Calculated properties

crystal, symmetry, case, experiment, theory, remark, result
(BF3)(SOClF)(CF4)2, P1, -, -, r²SCAN+D4, -, elastic shear modulus 3 GPa; Young's modulus of elasticity 7 GPa
La4AlS3, "Pm-3m, cubic", -, -, PBEsol, -, bulk modulus 73 GPa
InSi4P, "C2, monoclinic", -, -, r2SCAN, -, magnetization M 0.00 μB/atom
InGaAl3BiSb4, "R3m, rhombohedral", -, -, HSE06+D3, -, V/N 29.5 Å³/atom
ordered Mg0.8Cd0.2Se, "P3m1, trigonal", -, -, r²SCAN+rVV10, -, E_form -1.31 eV/atom
zinc-blende ZnS, -, temperature: 300, "thermal conductivity 27 W/(m K) (300 K), thermal conductivity 27 W/(m K) (cubic, single crystal, undoped)", "Boltzmann equation in PET-MAD, on a structure that the potential relaxed and DFT didn't", -, "MLIP-BTE fraction of phonon thermal conductivity arising from intermode tunneling at room temperature 1.19 %; relative contribution of four-phonon processes to the scattering of heat-carrying modes at room temperature, from the Boltzmann transport equation with a machine-learned potential 22.7 %; mean free path above which phonons carry half of the heat at room temperature (Boltzmann transport, machine-learned potential) 426.2 nm; a-axis lattice thermal conductivity at room temperature (BTE, machine-learned potential) 44.71 W/m·K; phononic thermal conductivity κph parallel to the crystallographic b axis at room temperature from the BTE with a machine learning potential (MLP) 44.71 W/m·K; lattice contribution to the c-axis thermal conductivity at room temperature from Boltzmann transport theory with a machine learning potential (MLP) 44.71 W/m·K"
GeTe, Cmc21, -, "GeTe (rhombohedral, R3m): highest zone-centre phonon 122 cm⁻¹ (A1 mode, Raman)", HSE06+D3, -, HSE06-calculated scattering efficiency S of the strongest Raman band above 50 cm⁻¹ 103369 10⁻⁹ per cm and steradian; HSE06-calculated total Raman efficiency S_tot for shifts above 50 cm⁻¹ without LO lines 299352 10⁻⁹ per cm and steradian; HSE06 area fraction of the strongest peak in the Raman spectrum 35 %; highest Γ-point phonon frequency without LO–TO splitting (HSE06) 185 cm-1
(1 1 0) Na12MgZn12In4Ge16 surface, "I-43m, cubic", -, -, r2SCAN, perhaps lowered by a distortion, surface energy σ 0.31 J/m²
Cu3In2CmO6, "C2/m, monoclinic", -, -, r²SCAN+U, the magnetic order is undecided, maximum on-site magnetic moment 6.41 μB; magnetisation μ0M 0.46 T; energy of the lowest non-ferromagnetic order relative to the ferromagnetic state 0.0 meV per magnetic atom
Mn2Co4GeSi, Amm2, -, -, r2SCAN, -, E_form -0.32 eV/atom
TlSn2Br5, "I4/mcm, tetragonal", -, -, "r²SCAN+rVV10, without spin-orbit coupling, averaged at 300 K", -, mean hole effective mass mh* 1.60 mₑ
MoO3, "R3m, rhombohedral", -, "MoO3 (orthorhombic alpha-MoO3, Pnma): smallest direct gap 3.2 eV (nanostructure, diffuse reflectance spectroscopy)", HSE06, -, theoretical Eg (direct) 4.50 eV
Ba5CaP3, "P31m, trigonal", -, -, r2SCAN, -, transparency bandwidth above the lowest plasmon energy 0.00 eV; spectral bandwidth of optical hyperbolicity 0.43 eV; chroma C* 2; L* colour parameter 56; color coordinate a* 1; CIE 1976 colour parameter b* -2
GeNb2O6, "C2/c, monoclinic", -, -, r²SCAN+rVV10, -, E_form -2.58 eV/atom
In2Se3, "C2, monoclinic", -, In2Se3 (R-3m): volume 27.85 Å³/atom (diffraction), r²SCAN+rVV10, -, V/N 26.0 Å³/atom
MgMn2Se2S, "P3m1, trigonal", -, -, r2SCAN, -, crystal density 3.72 g/cm^3; energy relative to competing phases 16 meV/atom; atomization energy per atom 3.87 eV/atom